Calculated properties

wurtzite AlSb, (11-20) slab, 13.0 Å film / HSE06@PBE / calculated smallest direct gap 1.806 eV; vs measured: bulk AlSb (cubic): smallest direct gap 2.3 eV (4.2 K, at the Γ point)
Zn₂CdS₃ in Cmc2₁ / HSE06@PBE / calculated smallest direct gap 2.842 eV
GaS in R-3m / HSE06@PBE / calculated smallest direct gap 2.239 eV; vs measured: GaS (3-layer polytype, R-3m): band gap 2.55 eV (film, room-temperature photoluminescence)
tetragonal HfO₂, (100) slab, 5.3 Å film / HSE06@PBE / calculated smallest direct gap 4.130 eV; vs measured: bulk HfO2 (phase not stated): smallest direct gap 5.9 eV